According to N12, Zn₃Pt₂Sc (P6/mmm, no. 191) has an atomic volume of 16 Å3/atom. At the PBEsol level, chalcopyrite TlCuTe₂ shows a c33 of 59.96 GPa, a c44 of 23.33 GPa, a Poisson's ratio (Hill) of 0.334, a longitudinal wave velocity of the polycrystalline aggregate of 3.107 km s⁻¹, a polycrystalline transverse sound velocity of 1.550 km s⁻¹ and a Debye temperature ΘD from the average sound velocity of 165.5 K. According to r2SCAN, full-Heusler AlFeCo₂ has a total magnetic moment per atom of 1.3 μB/atom. Experimentally, it has a saturation moment per atom of 1.175 μB (polycrystal, 10 K, M-H loop). According to PBEsol, AgLuSSe (R-3m, no. 166) (-3% (11-20) biaxial strain) has a lowest zone-center optical phonon frequency (negative if imaginary) of 48.99 1/cm, a relative permittivity εr (electronic contribution, averaged over directions) of 9.340 and an orientationally averaged refractive index in the long-wavelength limit of 3.056. According to r2SCAN+D3(BJ), BSH (P2₁/m, no. 11) has an E_form of -0.3 eV/atom. At the PET-OMat-S (machine-learned potential) level, InNiTi (P6₃/mmc, no. 194) (remark: without LO-TO splitting) shows a highest phonon wavenumber at q = 0 (without LO–TO splitting) of 274 1/cm. According to PBEsol, cubic SnCa₂ (+2% [001] uniaxial strain) has a computed band gap of 0.5 eV. When unstrained SnCa2 (PbCl2 type, Pnma) is measured, the band gap is 0.9 eV. According to r2SCAN+SOC, Ga₂PtRh₃ (P2/m, no. 10) has an E_form of -0.5 eV/atom.